{"compound": "SiGe", "space_group": "Cm", "system": "-0.8% biaxial strain in the (010) plane", "method": "r2SCAN meta-GGA", "volume [Å³/atom]": 21}
{"compound": "MgNiTe2", "space_group": "P-4m2", "method": "DFT (PBE)", "theoretical band gap [eV]": 0.0}
{"compound": "Nb₄SiSe₄", "system": "two-dimensional (2D) nanosheet, lattice parameters set to Nb₄SiTe₄ values", "method": "AM05", "remark": "doubtful", "work function [eV]": 5.3}
{"compound": "WSSe", "system": "two-dimensional (2D) nanosheet, ε_biax = -2.4% in plane", "method": "DFT (PBE)", "lowest optical phonon at the zone centre (negative if imaginary) [cm⁻¹]": 200.4}
{"compound": "cubic perovskite CaHfO₃", "space_group": "Pm3̄m", "system": "at p = 4 GPa", "method": "GW (G0W0@LDA)", "theoretical smallest direct gap [eV]": 5.811}
{"compound": "Ti₂PbC MAX phase", "system": "under biaxial strain of -0.75% in the (0001) plane", "method": "DFT (PBEsol)", "lattice constant a [Å]": 3.162, "lattice constant c [Å]": 13.88, "density [g/cm³]": 8.706, "mean distance to the nearest neighbour [Å]": 2.344, "shortest distance from Pb to its first shell of neighbours [Å]": 3.002, "longest distance from Pb to its first shell of neighbours [Å]": 3.162, "observed": "unstrained Ti2PbC (MAX phase, P63/mmc): a = 3.2, c = 13.81 Å; unstrained Ti2PbC (P63/mmc): density = 8.55 g/cm³ (theoretical density from lattice parameters)"}
{"compound": "RuTaO₄", "space_group": "Cmmm", "method": "DFT (PBE)", "formation energy [eV/atom]": -1.9}
{"compound": "CdZn4O5", "space_group": "I-4m2", "system": "on the lattice of MgZn4O5", "method": "LAK", "remark": "doubtful", "hole mass (harmonic mean over directions) [m_e]": 0.539}
{"compound": "BaPbTi₂O₆", "space_group": "I4mm", "system": "under biaxial strain of -1% in the (110) plane", "method": "DFT (PBE)", "remark": "without LO-TO splitting", "highest zone-center phonon frequency [cm-1]": 787}
{"compound": "GeSb₂SeTe₃", "space_group": "Imm2", "system": "at p = 2 GPa", "method": "DFT (PBEsol)", "volume [Å³/atom]": 29}
{"compound": "B2 GaNi", "method": "DFT (PBE)", "remark": "without LO-TO splitting", "highest zone-center phonon frequency [cm-1]": 199}
{"compound": "HfVSe₂Te₂", "system": "two-dimensional (2D) nanosheet", "method": "DFT (PBE)", "lattice constant a [Å]": 3.702, "lattice constant b [Å]": 6.390, "mean distance to the nearest neighbour [Å]": 2.639, "height between the outermost atoms [Å]": 3.413}
{"compound": "hexagonal close-packed Ti", "method": "PET-OMAD-S (machine-learned potential)", "shear modulus (Hill average) [GPa]": 47.73, "Young's modulus (Hill average) [GPa]": 124.9, "elastic constant C11 [GPa]": 174.6, "elastic constant C12 [GPa]": 79.09, "elastic constant C13 [GPa]": 68.98, "elastic constant C33 [GPa]": 195.8, "observed": "shear modulus = 45 GPa (polycrystal, 298 K, commercial purity, grade 1, typical, torsion), Young's modulus = 115.7 GPa (isotropic), C11 = 162 GPa (hcp alpha, single crystal, ultrasonic), C12 = 92 GPa (hcp), C13 = 69 GPa (hcp, single crystal, 298 K), C33 = 181 GPa (hcp alpha, single crystal, ultrasonic)"}
{"compound": "CaCO₃", "space_group": "Pnma", "system": "under biaxial strain of +1.6% in the (001) plane", "method": "DFT-LDA", "mean electron effective mass [m_e]": 1.35}
{"compound": "hcp Ge", "method": "MACE-MPA-0 (machine-learned potential)", "energy relative to the Pm-3m structure [meV/atom]": 107.1}
{"compound": "TiNbCo₄", "space_group": "F4̄3m", "method": "MACE-MPA-0 (machine-learned potential)", "volume [Å³/atom]": 13}
{"compound": "Zr₃Ag₃In₂", "space_group": "Pmm2", "method": "PET-OMat-S (machine-learned potential)", "remark": "doubtful: it relaxed to a cell whose proportions differ from the given one's by over 8%; without LO-TO splitting", "highest zone-center phonon frequency [cm-1]": 192}
{"compound": "YAuTi₂O₆", "space_group": "Pmn2₁", "method": "r2SCAN meta-GGA", "hole mass (harmonic mean over directions) [m_e]": 3.360}
{"compound": "SnWO₅", "space_group": "Pmc2₁", "system": "+1% axial strain in the [001] direction", "method": "r2SCAN meta-GGA", "static dielectric constant": 8}
{"compound": "AlPO₄", "space_group": "I4̄", "system": "under biaxial strain of -0.75% in the (001) plane", "method": "optB88-vdW", "mean electron effective mass [m_e]": 0.56}
{"compound": "WO₃", "space_group": "P1", "method": "DFT (PBE)", "lattice constant a [Å]": 7.379, "lattice constant b [Å]": 7.731, "lattice constant c [Å]": 8.073, "density [g/cm³]": 5.952, "mean distance to the nearest neighbour [Å]": 1.810, "shortest distance from W to another atom [Å]": 1.701, "observed": "WO3 (P21/c): density = 7.16 g/cm³"}
{"compound": "MgCd₂PAs", "space_group": "P3m1", "system": "uniaxial ε_[112̄0] = +3.6%, ε⊥ = 0", "method": "DFT (PBEsol)", "remark": "without LO-TO splitting", "highest zone-center phonon frequency [cm-1]": 211}
{"compound": "Ta₂NbSi₆", "space_group": "C222", "method": "DFT (PBE)", "volume [Å³/atom]": 15}
{"compound": "L12 Pt3Mn", "space_group": "Pm-3m", "method": "DFT (PBEsol)", "net magnetic moment [μB/atom]": 1.0, "observed": "saturation moment per atom = 1.03 μB (Cu3Au type, 77 K)"}
{"compound": "TaNbW₂Se₈", "space_group": "Pmm2", "system": "under biaxial strain of -0.8% in the (010) plane", "method": "rev-vdW-DF2", "lattice constant a [Å]": 3.346, "lattice constant b [Å]": 12.99, "lattice constant c [Å]": 5.805, "density [g/cm³]": 8.379, "mean distance to the nearest neighbour [Å]": 2.568, "shortest distance from Ta to its first shell of neighbours [Å]": 2.576}
{"compound": "BaCuRuAs₂", "space_group": "I4̄m2", "system": "under biaxial strain of +1% in the (001) plane", "method": "PET-OMAD-S (machine-learned potential)", "volume [Å³/atom]": 21}
{"compound": "HfTi₃O₈", "space_group": "C2/m", "system": "+1.5% axial strain in the [010] direction", "method": "DFT (PBEsol)", "longest distance from Hf to its first shell of neighbours [Å]": 2.065, "mean transverse strain [%]": -0.508}
{"compound": "BaZrO2Se", "space_group": "P4/mmm", "system": "at 5 GPa", "method": "WC", "theoretical smallest direct gap [eV]": 1.883}
{"compound": "InAl₂GaSe₆", "system": "two-dimensional (2D) nanosheet", "method": "HSE06 hybrid DFT", "remark": "doubtful", "ionization energy [eV]": 6.3}
{"compound": "MgZn₃O₄", "space_group": "Pmm2", "method": "DFT (PBE)", "remark": "doubtful", "static dielectric constant": 9}
{"compound": "CaNb₂O₆", "space_group": "P4₂/mnm", "method": "DFT (PBE)", "hole mass (harmonic mean over directions) [m_e]": 2.451}
{"compound": "WVO₄", "space_group": "Pnc2", "method": "SevenNet-0 (machine-learned potential)", "remark": "without LO-TO splitting", "highest zone-center phonon frequency [cm-1]": 735}